Computed values

Q: What does HSE06 give for HgZn4STe4 [R3m]?
A: The V/N is 28.3 Å³ per atom.

Q: What does r2SCAN+SOC give for InSc3N2As2 [P3m1]?
A: The V/N is 20.5 Å³ per atom.

In experiments on unstrained TeO3 (R-3c), the band gap is 3.1 eV (reanalysis of a published diffuse reflectance spectrum).
Q: What does r2SCAN+D3(BJ) give for TeO3 [R-3c] (-4.5% biaxial strain in the (11-20) plane)?
A: The calculated Eg is 2.51 eV.

Task: estimate the WC result for ScTiNi4Al2 [P4/mmm].
Answer: electronic DOS in a window of about ±0.2 eV centered on the Fermi energy 0.666 states/eV per atom

Q: What does HSE06 give for InSnSb [P3m1, no. 156] (in the AuSnSb lattice) (remark: doubtful)?
A: The average band velocity magnitude at EF is 10.45 10⁵ m/s.

Q: What does vdW-DF2 give for As2S2Te [R3m, no. 160]?
A: The conduction-band effective mass is 0.17 m₀.

Q: What does r²SCAN give for Ge6SSe4Te [P3m1, no. 156] (remark: doubtful: it relaxed to a cell whose proportions differ from the given one's by over 8%)?
A: The conduction-band effective mass is 0.25 m₀.

Task: estimate the PBEsol result for CsSrCO3F [P-6m2, no. 187] (biaxially strained by -0.75% in the (11-20) plane).
Answer: energy difference ΔE with respect to the unstrained lattice 0.558 meV per atom and mean in-plane stress σ∥ (positive = tensile) -0.701 GPa

Task: estimate the PBEsol result for Na2Ga2SSe3 [C2, no. 5].
Answer: conduction-band effective mass 0.22 m₀

Task: estimate the HSEsol result for Fe6AlGaSi4 [I4/mmm, no. 139] (uniaxial [001] strain of +1.5%).
Answer: V/N 10.3 Å³ per atom

Q: What does LDA give for Nb3CuAu2Zn6 [Cmmm, no. 65] (remark: doubtful: it includes the strain energy of another functional's geometry)?
A: The formation enthalpy is -0.13 eV/atom.

Q: What does PBEsol give for HfNb3Ru2Zn2 [I4mm, no. 107]?
A: The bulk elastic modulus is 179 GPa.

Task: estimate the r²SCAN result for CsZnInBr2Cl4 [C2, no. 5].
Answer: conduction-band effective mass 0.74 m₀

Q: What does PBEsol give for SrGaSi [I41md, no. 109]?
A: The V/N is 22.9 Å³ per atom.

Task: estimate the r²SCAN result for Cd8S6SeTe [R3m, no. 160] (uniaxial [0001] strain of -2%).
Answer: length of lattice vector a 4.262 Å, c 81.48 Å, ρ 5.045 g cm⁻³, avg. NN distance rNN 2.562 Å, minimum distance from Se to its nearest neighbors 2.619 Å and longest Se bond length in the first coordination shell 2.623 Å

Q: What does rVV10 give for Cr2Se3S [Cm, no. 8] (remark: doubtful)?
A: The harmonic mean of the directional hole effective masses is 2.293 m₀, the polycrystalline shear modulus in the Voigt-Reuss-Hill approximation is 21.49 GPa, the Young's modulus (Voigt–Reuss–Hill average) is 54.63 GPa, the maximum phonon frequency at Γ (simulation cell) is 410.7 cm-1, the largest local spin magnetic moment μ_spin is 0.746 μ_B and the formation energy referenced to the P63/mmc phases of CrS2 and CrSe2 is -0.383 meV per atom.